Calculated properties

Compound & Symmetry & Case & Method & Result & observed \\
\hline
LaS & P6$_{3}$/mmc, no. 194 & - & DFT-r2SCAN & magnetic moment per atom 0.00 Bohr magnetons per atom & - \\
CsSmHgTe$_{3}$ & Cmcm, no. 63 & - & r2SCAN+rVV10 & ρ 6.39 g cm⁻³; decomposition energy (negative if stable) -31 meV atom⁻¹ & - \\
Sc5O4 & I4/m & - & DFT-r2SCAN & cell volume per atom 12.4 A^3/atom & - \\
Li$_{2}$Ni$_{19}$Si$_{6}$O$_{32}$ & R3m, no. 160 & - & DFT-r2SCAN & cell volume per atom 9.2 A^3/atom & - \\
SrHgO$_{2}$ & R$\bar{3}$m, no. 166 & - & DFT-r2SCAN & E$_{f}$ -1.86 eV/atom & - \\
orthorhombic Bi$_{2}$MoO$_{6}$ & - & - & DFT-HSE06 & calculated smallest valence-to-conduction band separation at the same k-point 3.25 eV; bandgap calculated with spin–orbit coupling (SOC) 3.20 eV & band gap 2.73 eV (orthorhombic gamma phase (Aurivillius), powder, UV-Vis diffuse reflectance) \\
PdPtBe2 & Fm-3m & spin-orbit: if heavy & the bands' velocities (r2SCAN, with PBEsol's spin-orbit correction) & Drude plasma frequency from r2SCAN, SOC-corrected where applicable 6.69 eV & - \\
Ag$_{2}$BeGeTe$_{4}$ & I$\bar{4}$, no. 82 & temperature: 900, bands: hse06, carriers: holes, doping: 19 & AMSET without the carriers' screening of phonons (r2SCAN's bands fitted to HSE06's, with spin-orbit coupling) & hole mobility at 900 K (AMSET) 51 cm²/Vs; hole drift mobility along the second-best axis at T = 900 K from AMSET 50 cm²/Vs; relative contribution of polar optical phonons to hole scattering in the pure crystal at 900 K 86 %; Fröhlich scattering rate for holes in the pristine material at 900 K 57.5 per ps; AMSET-calculated mobility at 900 K for a hole concentration of 10¹⁹ cm⁻³ 40 cm²/Vs; p-type conductivity at p = 10¹⁹ cm⁻³ and 900 K (AMSET) 64 S/cm & - \\
(NO)(PF6) & Pa-3 & - & the Bethe-Salpeter equation for an X-ray absorption spectrum (on r2SCAN's bands) & O K-edge XANES first-peak cross section (BSE) 10.45 Mb & - \\
Ra$_{2}$YBiO$_{6}$ & Fm$\bar{3}$m, no. 225 & (110) surface plane & DFT-r2SCAN & surface energy per unit area 1.25 J/m² & - \\
BaBe$_{8}$As$_{2}$P$_{4}$ & Immm, no. 71 & - & r2SCAN+rVV10 & modulus of rigidity (G) 66 GPa; Young's modulus E 158 GPa & - \\
MgScCrS4 & Imma & - & Boltzmann equation in r2SCAN & r2SCAN BTE coherent share of κ$_{lat}$ at 300 K 2.01 %; mean relative phonon linewidth at 300 K (BTE, r2SCAN) 0.83 % & - \\
LiGa$_{3}$N$_{3}$H & P3m1, no. 156 & temperature: 300 & Boltzmann equation in PET-MAD, on a structure that the potential relaxed and DFT didn't & κ$_{C}$/(κ$_{P}$ + κ$_{C}$) at 300 K (phonon BTE, ML potential) 0.28 %; four-phonon scattering fraction for heat-carrying phonons at 300 K (BTE, MLIP) 5.5 %; phonon mean free path at 50% cumulative lattice thermal conductivity at 300 K (BTE, machine-learning potential) 141.6 nm; lattice thermal conductivity κ$_{a}$ at 300 K (Boltzmann transport, ML potential) 62.82 W m⁻¹ K⁻¹; phononic thermal conductivity κ$_{ph}$ parallel to the crystallographic b axis at 300 K from the BTE with a machine learning potential (MLP) 62.82 W m⁻¹ K⁻¹; κ$_{ph}$ ∥ c (300 K, BTE, ML potential) 6.17 W m⁻¹ K⁻¹ & - \\
Fe$_{2}$OsBe$_{2}$Si$_{3}$ & P4/mmm, no. 123 & - & DFT-r2SCAN & cell volume per atom 10.4 A^3/atom & - \\
ZnMo$_{3}$O$_{7}$ & R3, no. 146 & - & r2SCANh & E$_{f}$ -1.95 eV/atom & - \\
β-KSiH3 & Pnma & - & DFT-r2SCAN & magnetic moment per atom 0.00 Bohr magnetons per atom & - \\
tsumoite (BiTe) & - & - & r2SCAN+D4 & modulus of rigidity (G) 18 GPa; Young's modulus E 44 GPa & - \\
Pb$_{4}$GeTe$_{5}$ & R3m, no. 160 & - & DFT-HSE06 & calculated smallest valence-to-conduction band separation at the same k-point 1.21 eV & - \\
MgVRu2 & Fm-3m & - & Meep, on r2SCAN & wire-grid PER at 365 nm 34.7 dB; pass-axis transmittance of the wire grid at 365 nm 73 % & - \\
ZrTiV2O6 & R3 & - & r2SCAN+U & modulus of rigidity (G) 76 GPa; Young's modulus E 199 GPa & - \\
GeTe & R-3m & - & DFT-HSE06 & calculated band gap 0.00 eV & GeTe (amorphous): optical gap 0.7 eV (298 K, Tauc extrapolation, optical absorption) \\
Ba$_{2}$CaBi$_{2}$ & Pnma, no. 62 & - & G0W0@r2SCAN (with r2SCAN's spin-orbit coupling added) & calculated lowest direct G₀W₀ quasiparticle gap including SOC 0.63 eV; calculated difference between the direct and fundamental band gaps (G0W0+SOC) 0.00 eV & - \\
Ti$_{5}$Ge$_{2}$N$_{8}$ & Cmmm, no. 65 & (210) surface plane & DFT-r2SCAN & work function Φ 3.47 eV & - \\
AgInTeSe & I212121 & temperature: 300 & Boltzmann equation in r2SCAN & directionally averaged lattice thermal conductivity κ$_{L}$ at 300 K from the r2SCAN phonon BTE 0.93 W m⁻¹ K⁻¹; lowest principal lattice thermal conductivity at 300 K from the phonon Boltzmann equation with r2SCAN force constants 0.92 W m⁻¹ K⁻¹; r2SCAN Boltzmann-transport lattice thermal conductivity anisotropy (highest/lowest direction) at 300 K 1.03; mean relative phonon linewidth at 300 K (BTE, r2SCAN) 6.40 %; r2SCAN BTE coherent share of κ$_{lat}$ at 300 K 10.22 % & - \\